{"compound": "CaAgAs", "space_group": "P4/nmm, #129", "method": "r2SCAN", "formation energy [eV per atom]": -0.9}
{"compound": "Sr2Cu2O5", "space_group": "P4/mmm, #123", "method": "r2SCAN", "net magnetic moment [μB per atom]": 0.1}
{"compound": "In4AsP3 structure under an imposed strain of +1.75%", "method": "VASP (mBJ)", "log10 of the direct electron Auger coefficient Cn [cm⁶/s]": -30.39, "height of the lowest X or L valley [eV]": 0.784}
{"compound": "(001)-oriented Th2COF2 surface", "space_group": "P2/m, #10", "method": "HSE06, with the vacuum from r2SCAN+rVV10", "ionisation energy by HSE06 [eV]": 3.45, "electron affinity by HSE06 [eV]": 1.13}
{"compound": "LiCaN", "space_group": "Pnma, #62", "method": "the study of doping limits (r2SCAN, against HSE06's band edges)", "p-type doping limit above the valence-band top [eV]": 0.20, "n-type doping limit below the conduction-band bottom [eV]": -0.23}
{"compound": "KBa3IO7", "space_group": "R3m, #160", "system": "non-spin-polarized", "method": "r2SCAN+rVV10", "density [g/cm³]": 4.45, "cohesive energy [eV/atom]": 4.12}
{"compound": "chalcopyrite copper gallium disulfide", "method": "r2SCAN", "volume [Å³ per atom]": 19, "observed": "volume 18.72 Å³/atom (diffraction)"}
{"compound": "Ra5Sc4O11", "space_group": "Cc", "system": "compare: mixture", "method": "PBEsol", "volume in PBEsol [Å³ per atom]": 17.47, "formation energy in PBEsol [eV per atom]": -3.039}
{"compound": "NdSF", "space_group": "P4/nmm, #129", "method": "r2SCAN", "formation energy [eV per atom]": -3.4}
{"compound": "ZrSiSb", "space_group": "P4/nmm, #129", "method": "r2SCAN+rVV10", "volume [Å³ per atom]": 20}
{"compound": "NaCoS2", "space_group": "P-3m1, #164", "method": "PBE", "theoretical band gap [eV]": 0.7}
{"compound": "H3CO–Si–O–Si(NH)–OCH3 dimers", "method": "PBE", "strain and crowding energy [eV per dimer]": 0.71, "ionisation energy [eV]": 3.56}
{"compound": "AlN, doped with 10^15.5 cm⁻³ Mg, grown at 1300 °C with anion share 1", "method": "Our DFT code (r2SCAN)", "Fermi level at 300 K [eV]": 0.299, "log10 of the solubility per cm³": 19.10, "supersaturation [eV]": -2.21}
{"compound": "ZrPt5Ga2", "space_group": "I4/mmm, #139", "method": "r2SCAN", "formation energy [eV per atom]": -0.9}
{"compound": "BaNiAs", "space_group": "P63/mmc", "system": "(10-13) surface, no spin", "method": "PBE", "surface energy [J/m²]": 0.7}
{"compound": "UFeB4", "space_group": "Cmmm, #65", "method": "r2SCAN", "volume [Å³ per atom]": 10}
{"compound": "(001)-oriented LaPaIr2 surface", "space_group": "Pmmn, #59", "method": "r2SCAN", "surface energy [J/m²]": 0.7}
{"compound": "(001)-oriented KYNi4As4 surface", "space_group": "P4/mmm, #123", "system": "alternate slab termination, spin-restricted", "method": "r2SCAN", "surface energy [J/m²]": 0.6}
{"compound": "AcPt2Si2", "space_group": "C2/m, #12", "method": "r2SCAN", "density [g/cm³]": 11.58, "energy above competing phases [meV/atom]": 28, "cohesive energy [eV/atom]": 5.92, "states at Fermi level [per eV per atom]": 0.42}
{"compound": "LaRh2Ga2", "space_group": "P4/nmm, #129", "method": "r2SCAN", "density [g/cm³]": 8.54, "energy above competing phases [meV/atom]": 12, "cohesive energy [eV/atom]": 4.99, "states at Fermi level [per eV per atom]": 0.46}
{"compound": "(001)-oriented Hf2Br6Cl surface", "space_group": "C2/m, #12", "system": "against: TiO2", "method": "HSE06, with the vacuum from r2SCAN+rVV10", "ionisation energy by HSE06 [eV]": 5.07, "electron affinity by HSE06 [eV]": 3.95}
{"compound": "In4As3Sb structure under an imposed strain of −2%", "method": "PBEsol", "energy above the binaries [meV per atom]": 17.6}
{"compound": "LiTi2S4", "space_group": "P-3m1, #164", "method": "vdW-DF-cx", "density [g/cm³]": 3.28, "energy above competing phases [meV/atom]": 14, "states at Fermi level [per eV per atom]": 0.46}
{"compound": "ThNb6Sn6", "space_group": "P6/mmm, #191", "method": "r2SCAN", "density [g/cm³]": 8.90, "energy above competing phases [meV/atom]": -64, "cohesive energy [eV/atom]": 5.28, "states at Fermi level [per eV per atom]": 0.35}